Simulation summary

1. orthorhombic Zn₃MgO₄ in Amm2, uniaxial strain ε = -1.2% along [010]: HSE06@PBE calculated minimum direct band gap 2.983 eV [experiment: Mg0.25Zn0.75O (alloy, wurtzite, P63mc): band gap 3.8 eV (film, 300 K, optical absorption)]
2. anatase (TiO₂), -2% equibiaxial strain in (110): HSE06 calculated minimum direct band gap 3.833 eV [experiment: unstrained TiO2 (anatase, I41/amd): smallest direct gap 3.5 eV]
3. monoclinic GeSi₉ in Cm, under uniaxial strain of +2% in the [010] direction, other dimensions fixed: HSE06@PBE calculated minimum direct band gap 1.569 eV
4. BaPbTi2O6 in Pmm2, -1.6% biaxial strain in the (010) plane: PBE (remark: doubtful: it relaxed to a cell whose proportions differ from the given one's by over 8%) calculated minimum direct band gap 2.525 eV
5. tetragonal perovskite TiPbO₃, uniaxial strain ε = -0.8% along [001]: GW (G0W0 from PBE) calculated minimum direct band gap 4.433 eV
6. Ba3Y2S6 in I4/mmm, +1.12% shear strain between [100] and [001]: PBE calculated minimum direct band gap 1.678 eV
7. Tl2In2IClBr2 in P4mm, -1.2% uniaxial strain along [110]: HSE06@PBE calculated minimum direct band gap 2.069 eV
8. monoclinic ZnCd₂MgTe₄ in Pm: PBE0@PBE calculated minimum direct band gap 2.461 eV
9. cubic HfSnSr₂O₆ in Fm3̄m: PBE calculated minimum direct band gap 3.765 eV
10. monoclinic ZrHfO₄ in Pc, under uniaxial strain of +1% in the [100] direction, other dimensions fixed: PBE calculated minimum direct band gap 3.859 eV
11. orthorhombic ZnBe₃O₄ in Amm2, +1.2% [001]/[010] shear strain: PBE calculated minimum direct band gap 3.652 eV
12. monoclinic Pb₇GeO₈ in Cm, +2% equibiaxial strain in (001): HSE06@PBE calculated minimum direct band gap 2.034 eV
13. 2H-WSe₂, +1% equibiaxial strain in (0001): PBE0 calculated minimum direct band gap 2.758 eV [experiment: unstrained WSe2 (P63/mmc): smallest direct gap 1.62 eV (spectroscopic ellipsometry)]
14. SnSb₂Te₄, isolated sheet, uniaxial strain of +6% in the sheet plane, transverse to the shortest primitive vector, no Poisson relaxation: PBEsol (remark: doubtful: the gap is so narrow that the bands may be crossed or inverted) calculated minimum direct band gap 0.591 eV
15. Nb2SnO6 in P-3m1: PBE0@PBE calculated minimum direct band gap 3.246 eV
16. La2Zr2O7 in Fd-3m, +1.5% uniaxial strain along [001]: HSE06 calculated minimum direct band gap 5.558 eV
17. monoclinic AlScCu₂O₄ in C2/m, fixed Cu₂InAlO₄ cell: PBE+U calculated minimum direct band gap 2.057 eV
18. orthorhombic Sn₂LaKO₆ in Amm2: r2SCAN calculated minimum direct band gap 2.356 eV
19. monoclinic GaSc₆N₇ in C2/m: r2SCAN+rVV10 calculated minimum direct band gap 1.201 eV
20. monoclinic MgSiO₃ in C2/m, uniaxial strain ε = +2.25% along [010]: r2SCAN+D3(BJ)-ATM calculated minimum direct band gap 5.547 eV [experiment: unstrained MgSiO3 (enstatite, Pbca): band gap 8.8 eV (300 K, normal-incidence specular reflectance)]
21. Ga2BAs3 in P3m1, +3.6% biaxial strain in the (10-10) plane: LAK calculated minimum direct band gap 0.223 eV
22. orthorhombic Hf₂GeO₆ in Immm: HSE06@PBE calculated minimum direct band gap 2.389 eV
23. YOI in P4/nmm, on the lattice of LaOI: PBE+D3(BJ) calculated minimum direct band gap 3.301 eV
24. cubic BaTiO3 in Pm-3m, +1.5% biaxial strain in the (110) plane: GW (G0W0 from LDA) calculated minimum direct band gap 3.092 eV [experiment: unstrained BaTiO3 (Pm-3m): band gap 3.41 eV (thermal gap from high-temperature equilibrium conductivity (above 600 C), conductivity minimum vs PO2)]
25. rhombohedral MoS₂: rev-vdW-DF2 calculated minimum direct band gap 1.710 eV
26. monoclinic CaSrLi₈B₄O₁₂ in P2/m: PBE calculated minimum direct band gap 4.611 eV
27. rhombohedral GaAlY₂O₆ in R3: SCAN calculated minimum direct band gap 4.106 eV
28. zinc-blende AlP in F4̄3m: PBE0 calculated minimum direct band gap 4.803 eV [experiment: smallest direct gap 3.63 eV (zincblende, 4 K, optical)]
29. rhombohedral Zn₃CdSSe₃ in R3m, under uniaxial strain of +2% in the [11̄00] direction, other dimensions fixed: r2SCAN calculated minimum direct band gap 1.576 eV
30. tetragonal BiPS₄ in I4̄, fixed InPS₄ cell: LDA calculated minimum direct band gap 1.040 eV
31. tetragonal Ba₂SeS in P4/mmm, +1.2% equibiaxial strain in (001): B3PW91 calculated minimum direct band gap 3.370 eV
32. triclinic AgHZnP₂O₇ in P1̄: PBE+D3 calculated minimum direct band gap 2.736 eV